| formula | symmetry | case | experiment | method | remark | result |
|---|---|---|---|---|---|---|
| monoclinic LiCu<sub>3</sub>Al<sub>4</sub>O<sub>8</sub> | C2, No. 5 | -1.5% biaxial strain in the (010) plane, other dimensions held | - | rigid-ion Morse (force field) | - | energy relative to the unstrained cell 6.085 meV/atom; mean in-plane stress, positive in tension -7.014 GPa |
| orthorhombic CoRh | Cmcm, No. 63 | - | - | PET-OMat-S (machine-learned potential) | not the ground state | formation energy 0.05 eV/atom |
| trigonal SnSi<sub>3</sub>C<sub>2</sub>Ge<sub>2</sub> | P3m1, No. 156 | - | - | PET-OMat-S (machine-learned potential) | - | volume 16.1 Å³/atom |
| Cr3Si-type Nb<sub>3</sub>Si | - | at 4 GPa | Nb3Si (Pm-3m) at ambient pressure: volume = 18.79 Å³/atom (diffraction) | PBEsol | - | volume 15.9 Å³/atom |
| rutile HfO<sub>2</sub> | - | - | HfO2 (monoclinic, P21/c): band gap = 5.8 eV | MS2 | - | theoretical band gap 4.13 eV |
| MnFeF4 | Cmmm | - | - | PET-OMat-S (machine-learned potential) | - | volume 13.3 Å³/atom |
| TaNbN2 | P-3m1 | - | - | PET-OMat-S (machine-learned potential) | without LO-TO splitting | highest zone-center phonon 566 cm-1 |
| alpha-Si<sub>3</sub>N<sub>4</sub> | - | -1.5% uniaxial strain along [0001] | - | GLLB-SC | doubtful | hole mass (harmonic mean over directions) 1.418 m_e |
| monoclinic La<sub>8</sub>Fe<sub>4</sub>O<sub>17</sub> | C2, No. 5 | - | - | PBE+U | - | magnetic moment 0.07 μB/atom |
| trigonal MgZnSe<sub>2</sub> | P3m1, No. 156 | +1.6% biaxial strain in the (0001) plane | - | PBE | - | theoretical band gap 1.42 eV |
| cubic SrH<sub>2</sub> | Fm-3m, No. 225 | - | SrH2 (distorted PbCl2 type, Pnma): density = 3.27 g/cm³ | PBEsol | - | density 3.054 g/cm³; mean distance to the nearest neighbour 2.511 Å; lattice constant a 5.799 Å; mean distance from the Sr site to its 8 nearest neighbours 2.511 Å |
| orthorhombic SnSi<sub>3</sub>Ge<sub>4</sub> | Amm2, No. 38 | -3% biaxial strain in the (010) plane | - | GFN1-xTB (tight binding) | - | theoretical band gap 0.00 eV |
| C15 NbCr<sub>2</sub> | - | -2% biaxial strain in the (111) plane | - | revPBE | - | density of states within about 0.2 eV of the Fermi level 1.072 states/eV per atom |
| PbSb2O6-type SrSb<sub>2</sub>O<sub>6</sub> | P-31m, No. 162 | -1.2% biaxial strain in the (0001) plane | - | RPBE | - | energy relative to the unstrained cell 3.646 meV/atom; mean in-plane stress, positive in tension -3.093 GPa |
| tetragonal NbCu | P4/nmm, No. 129 | - | - | PBE | - | formation energy 0.14 eV/atom |
| orthorhombic RbKAl<sub>2</sub>Cl<sub>8</sub> | Cmmm, No. 65 | - | - | rVV10 | - | theoretical smallest direct gap 3.494 eV |
| calcite-type manganese(II) carbonate | - | - | a = 4.773, c = 15.642 Å (295 K, diffraction), density = 3.7 g/cm³ (hexagonal, 298 K) | PBEsol | - | lattice constant a 4.759 Å; lattice constant c 15.43 Å; density 3.785 g/cm³; mean distance to the nearest neighbour 1.469 Å |
| monoclinic WAl<sub>4</sub> | Cm, No. 8 | -0.5% uniaxial strain along [001] | - | PBEsol | - | density of states within about 0.4 eV of the Fermi level 0.281 states/eV per atom; energy relative to the unstrained cell 0.304 meV/atom; uniaxial stress, positive in tension -1.120 GPa |
| SmCo2Zn | P63/mmc | - | - | PBE | 4f levels left out | theoretical gap between filled and empty bands at the mesh's k-points, which can be wider than the band gap (0 if under 0.1 eV) 0.00 eV |
| rhombohedral CaZn<sub>3</sub>O<sub>4</sub> | R3m, No. 160 | - | - | rigid-ion Morse (force field) | - | lowest optical phonon at the zone centre (negative if imaginary) 27.56 cm⁻¹ |
| cubic InSb | F-43m, No. 216 | on the lattice of GaSb | unstrained InSb (sphalerite, F-43m): band gap = 0.17 eV (300 K, direct) | HSE06+D3(BJ)-ATM+SOC | - | theoretical smallest direct gap 1.440 eV |
| MoWO6 | P4/mmm | +1.5% biaxial strain in the (001) plane, other dimensions held | - | LDA | - | lowest optical phonon at the zone centre (negative if imaginary) -687.9 cm⁻¹ |
| sinoite (Si<sub>2</sub>N<sub>2</sub>O) | - | - | - | GW (G0W0@PBE) | - | theoretical band gap 7.08 eV |
| Zr5CAs4 | R-3m | at 6 GPa | - | PBEsol | - | volume 17.5 Å³/atom |
| hexagonal Ag<sub>3</sub>ClBr<sub>2</sub> | P-6m2, No. 187 | - | - | PBE | - | theoretical smallest direct gap 0.835 eV |
| monoclinic Cd<sub>8</sub>S<sub>4</sub>Se<sub>3</sub>Te | Pm, No. 6 | - | - | MACE-MPA-0+D3(BJ) (machine-learned potential) | - | formation energy -0.58 eV/atom |
| GeSe | - | 2D sheet, +4.8% uniaxial strain along a shortest lattice vector | - | optB86b-vdW | without LO-TO splitting | highest zone-center phonon 235 cm-1 |
| tetragonal Sr<sub>2</sub>AlNbO<sub>6</sub> | P4/mmm, No. 123 | - | - | PBE | - | shear modulus (Hill average) 106.0 GPa; Young's modulus (Hill average) 261.5 GPa; elastic constant C11 325.5 GPa; elastic constant C12 92.96 GPa; elastic constant C13 95.34 GPa |
| trigonal NbPtSSe<sub>3</sub> | P3m1, No. 156 | - | - | PBE+D3(BJ) | - | formation energy -0.62 eV/atom |
| trigonal TlIn<sub>3</sub>Sb<sub>4</sub> | P3m1, No. 156 | - | - | SevenNet-0 (machine-learned potential) | - | bulk modulus 36 GPa |
| tetragonal YScP<sub>2</sub> | P4/mmm, No. 123 | - | - | MACE-MPA-0 (machine-learned potential) | - | bulk modulus 95 GPa |
| trigonal LiMgAlF<sub>6</sub> | P312, No. 149 | - | - | PBE | doubtful | hole mass (harmonic mean over directions) 2.485 m_e |